perovskite CeVO3 (Pnma): theory against experiment

### Density
| source | value | notes |
|---|---|---|
| GGA-PBE | 6.62 g/cm³ | calculated |
| r²SCAN | 6.68 g/cm³ | calculated |
| r2SCAN+U | 6.6 g/cm³ | calculated |
| experiment | 6.69 g/cm³ | perovskite, from unit-cell volume |

### Volume
| source | value | notes |
|---|---|---|
| r2SCAN+U | 12.02 Å³/atom | calculated |
| GGA-PBE | 11.99 Å³/atom | calculated |
| r²SCAN | 11.88 Å³/atom | calculated |
| experiment | 11.87 Å³/atom | diffraction |